Simulation summary

1. FePdLaGe$_2$ (F222): PET-OMat-S (machine-learned potential) volume 19.1 Å3/atom
2. SnHfLaNaO$_6$ (I$\bar{4}$), +1.6% strain applied along the [110] axis: PET-OMAD-S (machine-learned potential) strain-induced change in total energy 2.057 meV/atom, uniaxial stress σ (positive in tension) 2.972 GPa
3. PbCs$_2$ClF$_6$ (Fm$\bar{3}$m): PET-MAD-S 1.6 (machine-learned potential) volume 22.6 Å3/atom
4. ordered H$_2$Mg$_{0.5}$Zn$_{0.5}$O$_2$ (C2/m): DFT-LDA calculated minimum direct band gap 3.201 eV
5. ZnBa$_2$H$_6$ (I4/mmm): r2SCAN meta-GGA hole eff. mass (directional harmonic avg.) 0.357 mₑ
6. boron monophosphide, 2D slab: DFT (PBE) ionization potential (IP) 5.12 eV
7. orthorhombic PtSi (Pnma), -4.5% biaxial strain in the (001) plane: PET-OMat-S (machine-learned potential) strain-induced change in total energy 56.15 meV/atom, mean in-plane stress (negative in compression) -12.36 GPa
8. Ge2ZrTiO6 (P4/mmm): r2SCAN meta-GGA calculated band-gap energy 1.37 eV
9. GaAuMg (P$\bar{6}$2m): SevenNet-0 (machine-learned potential) volume 18.1 Å3/atom [experiment: volume = 17.62 Å³/atom (296 K, diffraction)]
10. Ge$_3$Cl$_8$ (P2$_1$/c), +0.8% strain applied along the [010] axis: DFT-LDA calculated minimum direct band gap 1.460 eV
11. TaSbO5 (Pmc21): DFT (PBEsol) lowest q = 0 optical phonon frequency ν$_{opt}$ (minus sign if imaginary) 22.94 1/cm
12. Sr2BiTaO6 (Amm2), +3% shear strain between [001] and [100]: DFT (PBEsol) calculated band-gap energy 1.10 eV